PET-OMat-S+D3(BJ) (machine-learned potential) predicts that BaMg₂P₂O₈ in R3̄ has a VRH shear modulus G of 57.71 GPa, a Young's modulus E in the Hill approximation of 139.3 GPa, a C11 of 207.9 GPa, a C12 of 61.68 GPa, a C13 of 38.36 GPa and a C33 of 89.48 GPa.
HSE06 predicts that BaCaSe₂ in R3̄m has a computed energy band gap of 2.77 eV.
PBEsol predicts that GaAl₆P₄As₃ in R3m has a formation energy of -0.48 eV/atom.
SOGGA gives HfZrSnC in P6₃mc a mean density of states in a window of roughly ±0.2 eV centred on EF of 0.385 states/eV per atom.
HSE06 predicts that Cu₂HgPbS₄ in I4̄2m (biaxial ε∥ = -1%, (001) plane) has a lowest q = 0 optical phonon frequency ν_opt (minus sign if imaginary) of 46.61 cm-1.
r2SCAN gives CsSr₂F₅ in I4/mmm a volume per atom of 19.9 Å³/atom.
DD-RSH-CAM predicts that InAl₂N₃ in P3m1 (uniaxially strained by +3% along [0001], zero transverse strain) has a computed Eg (direct) of 2.273 eV.
PET-OMat-S (machine-learned potential) gives CGe in Pmm2 a volume per atom of 12.4 Å³/atom.
HISS predicts that α-cristobalite GeO₂ in P4₁2₁2 (uniaxial strain ∥ [100]: +0.75%) has a computed Eg (direct) of 6.823 eV, an energy relative to the unstrained structure of 0.122 meV/atom and a uniaxial stress (+ tensile, − compressive) of 0.335 GPa. When unstrained GeO2 (rutile, P42/mnm) is measured, the band gap is 4.68 eV (10 K, optical absorption).
HSE06 gives Cu2GaBSe4 in I-4 an a of 5.475 Å, a c of 10.41 Å, a crystal density of 5.569 g/cm^3, an avg. NN distance rNN of 2.210 Å and a mean nearest-neighbor distance dNN(Se) of 2.078 Å.
HSE06 gives AgMn2GaTe4 in I-42m a computed energy band gap of 2.16 eV.
r2SCAN gives KInS₂ in I4̄m2 a volume per atom of 26.1 Å³/atom. As measured, KInS2 (C2/c) has a volume of 27.91 Å³/atom (diffraction).
r2SCAN gives Be₂CuInS₄ in I4̄2m (fixed Be₂CuGaS₄ cell) (remark: without LO-TO splitting) a highest Γ-point phonon frequency of 583 cm-1.
r2SCAN predicts that TaIrAu in Imm2 has a lowest q = 0 optical phonon frequency ν_opt (minus sign if imaginary) of 93.67 cm-1.
PBEsol predicts that K₂LiIrH₆ in P3̄m1 has a formation energy of -0.47 eV/atom.
optB88-vdW gives TiGaB in P6̄m2 a lowest q = 0 optical phonon frequency ν_opt (minus sign if imaginary) of 12.67 cm-1.
LDA predicts that Ti₃Cu₂ in I4/mmm (at a pressure of 8 GPa) has a mean density of states in a window of roughly ±0.2 eV centred on EF of 0.932 states/eV per atom.
r2SCAN+D3(BJ) predicts that BiIn₂SbTe₆ in Pm (biaxial ε∥ = +3%, (001) plane) has a volume per atom of 33.4 Å³/atom.
PET-OMat-S (machine-learned potential) gives Y₂CoRu₃P₄ in C222 (biaxial ε∥ = -1%, (001) plane) a volume per atom of 15.0 Å³/atom.
r2SCAN+SOC gives BaZnSnSi₂ in I4̄m2 a computed energy band gap of 0.00 eV.
HSE06 predicts that CsBr in R3m has a computed energy band gap of 5.21 eV. Measurements on CsBr (CsCl type, Pm-3m) find a band gap of 7.3 eV (mostly low-temperature values).
DD-PBE0 gives CaAgSeCl in R3̄m a computed Eg (direct) of 3.049 eV.
r2SCAN predicts that Ba₂CaWO₆ in C2/m (uniaxially strained by +2% along [001], zero transverse strain) (remark: without LO-TO splitting) has a highest Γ-point phonon frequency of 812 cm-1. When unstrained Ba2CaWO6 (I4/m) is measured, the highest zone-centre phonon is 834 cm⁻¹ (powder, Raman).
rVV10 gives MgGeO₃ in P2₁/m (biaxial ε∥ = +1.2%, (001) plane) a lowest q = 0 optical phonon frequency ν_opt (minus sign if imaginary) of 84.87 cm-1.